crystal	symmetry	system	functional	remark	result	experiment
ordered GaP<sub>0.5</sub>As<sub>0.5</sub>	Cm	under biaxial strain of -3% in the (100) plane	r2SCAN meta-GGA	-	harmonic average of the effective mass of holes over crystal directions 0.207 m0; strain energy E<sub>s</sub> 22.90 meV per atom; mean in-plane stress (negative in compression) -5.727 GPa	-
LiNaO	P4/nmm	under biaxial strain of -1.6% in the (001) plane	MACE-MPA-0+D3(BJ) (machine-learned potential)	-	atomic volume 9.6 Å³/atom	-
ordered BiOI<sub>0.5</sub>Cl<sub>0.5</sub>	Pmn2<sub>1</sub>	-	r2SCAN+D3(BJ)	doubtful	harmonic average of the effective mass of holes over crystal directions 1.795 m0	-
NaSbTe<sub>2</sub>	P3m1	-	DFT (PBE)	-	harmonic average of the effective mass of holes over crystal directions 0.128 m0	-
NbW	Cmmm	-	WC	-	D(E) averaged from about 0.2 eV below to about 0.2 eV above E<sub>F</sub> 0.603 states/eV per atom; mean Fermi speed 7.744 10⁵ m/s	-
ordered W<sub>0.5</sub>Mo<sub>0.5</sub>Te<sub>2</sub>	Pmmn	[001] axis strained uniaxially by +0.75%	rVV10	-	length of lattice vector a 3.593 angstrom; unit-cell edge length b 14.21 angstrom; c lattice constant 6.281 angstrom; density ρ 8.182 g/cm^3; nearest-neighbor distance averaged over all atoms 2.767 angstrom; minimum distance from Mo to its nearest neighbors 2.765 angstrom	-
AgCuN	P-6m2	-	rSCAN	doubtful: it includes the strain energy of another functional's geometry	energy difference ΔE with respect to the P63/mmc phase -179.7 meV per atom	-
BaHfO<sub>6</sub>RuSr	F-43m	-	DFT (PBEsol)	-	D(E) averaged from about 0.2 eV below to about 0.2 eV above E<sub>F</sub> 0.273 states/eV per atom; DOS spin polarization near E<sub>F</sub> -90.05 %; largest atomic spin magnetic moment 1.376 μ_B	-
Ag<sub>2</sub>Co<sub>3</sub>Cu	P3m1	under biaxial strain of +0.8% in the (0001) plane	EAM (force field)	-	atomic volume 13.6 Å³/atom	-
Bi<sub>2</sub>O<sub>6</sub>SiZn	R3	-	DFT (PBE)	-	electron band mass 0.59 m0	-
Al<sub>3</sub>AsP<sub>2</sub>	P3m1	-	GFN1-xTB (tight binding)	-	atomic volume 21.5 Å³/atom	-
ordered Sn<sub>0.5</sub>Ge<sub>0.5</sub>SSe	Pm	[001] axis strained uniaxially by +0.8%	DFT-LDA	-	lowest zone-centre optic mode frequency (negative when imaginary) 75.92 cm⁻¹	-
Al<sub>2</sub>LaO<sub>6</sub>Sc	I-42m	-	DFT (PBE)	-	density ρ 5.318 g/cm^3; nearest-neighbor distance averaged over all atoms 1.989 angstrom; length of lattice vector a 5.275 angstrom; c lattice constant 7.491 angstrom; average of the 4 shortest interatomic distances from the Sc site 2.190 angstrom	-
ordered In<sub>0.8</sub>Ga<sub>0.2</sub>As<sub>0.6</sub>Sb<sub>0.4</sub>	Cm	under biaxial strain of -0.8% in the (010) plane	DFT (PBEsol)	-	longest Sb–neighbour distance in the first coordination sphere 2.803 angstrom; strain perpendicular to the (010) plane 0.581 %	-
MgNbO<sub>3</sub>	Pm-3m	-	DFT-LDA	-	D(E) averaged from about 0.2 eV below to about 0.2 eV above E<sub>F</sub> 0.281 states/eV per atom	-
ordered Ga<sub>0.5</sub>Al<sub>0.5</sub>As<sub>0.5</sub>Sb<sub>0.5</sub>	R3m	[0001] axis strained uniaxially by +2%	DFT-LDA	-	atomic volume 25.3 Å³/atom	-
ordered Si<sub>0.5</sub>Ge<sub>2.5</sub>N<sub>4</sub>	Pm	[010] axis strained uniaxially by +2.4%	PET-OMAD-S (machine-learned potential)	-	atomic volume 12.2 Å³/atom	-
ordered Nb<sub>0.5</sub>Ta<sub>0.5</sub>C	R-3m	at the lattice parameters of HfTaC<sub>2</sub>	DFT (PBEsol)	-	D(E) averaged from about 0.2 eV below to about 0.2 eV above E<sub>F</sub> 0.379 states/eV per atom	-
Ba3HfTi2O9	Amm2	+1.2% uniaxial strain along [001]	SevenNet-l3i5+D3(BJ) (machine-learned potential)	-	atomic volume 13.9 Å³/atom	-
CdO<sub>2</sub>Pb	P4/mmm	at the lattice parameters of CdHgO<sub>2</sub>	DFT-LDA	-	theoretical bandgap energy 0.00 eV	-
ordered ZrS<sub>1.5</sub>Se<sub>0.5</sub>	-	nanosheet	DFT (PBEsol)	-	E<sub>vac</sub> − E<sub>VBM</sub> 6.02 eV	-
AuInSn<sub>3</sub>	Cc	-	revPBE	-	D(E) averaged from about 0.2 eV below to about 0.2 eV above E<sub>F</sub> 0.381 states/eV per atom	-
CoGeRuSi	Pmn2<sub>1</sub>	-	DFT (PBEsol)	-	theoretical bandgap energy 0.00 eV	-
AgF<sub>6</sub>K<sub>2</sub>Tl	Fm-3m	-	GLLB-SC	-	theoretical bandgap energy 1.96 eV	-
Cs2SiF6	Fm-3m	-1% uniaxial strain along [111]	HSE06 hybrid DFT	-	theoretical lowest direct band-gap energy E<sub>dir</sub> 9.439 eV	-
ordered In<sub>0.2</sub>Ga<sub>0.6</sub>Al<sub>0.2</sub>N	Cm	-	SevenNet-l3i5+D3(BJ) (machine-learned potential)	-	atomic volume 12.0 Å³/atom	-
InZn	Pmma	-	BLYP	doubtful: it relaxed to a cell whose proportions differ from the given one's by over 8%	atomic volume 25.2 Å³/atom	-
GeHfO<sub>8</sub>Si<sub>2</sub>	I-4	-	DFT (PBEsol)	-	density ρ 6.488 g/cm^3; nearest-neighbor distance averaged over all atoms 1.721 angstrom; length of lattice vector a 4.575 angstrom; c lattice constant 10.64 angstrom; average of the 8 shortest interatomic distances from the Ge site 2.120 angstrom	-
rock-salt SZr	-	-	DFT (PBEsol)	-	atomic volume 17.2 Å³/atom	SZr (P4/nmm): volume 19.88 Å³/atom (diffraction)
ordered Sn<sub>0.25</sub>Ge<sub>0.75</sub>O<sub>2</sub>	P2	-	optB88-vdW	-	theoretical bandgap energy 1.11 eV	-
SiTa<sub>2</sub>	I4/mcm	-	DFT (PBEsol)	-	length of lattice vector a 6.144 angstrom; c lattice constant 5.045 angstrom; density ρ 13.60 g/cm^3; nearest-neighbor distance averaged over all atoms 2.590 angstrom	a = 6.157, c = 5.04 Å (CuAl2 type), density 13.5 g/cm³ (C16)
CrO<sub>6</sub>V<sub>3</sub>	R3	-	PET-OMat-S (machine-learned potential)	-	elastic stiffness coefficient c<sub>44</sub> 90.11 GPa	-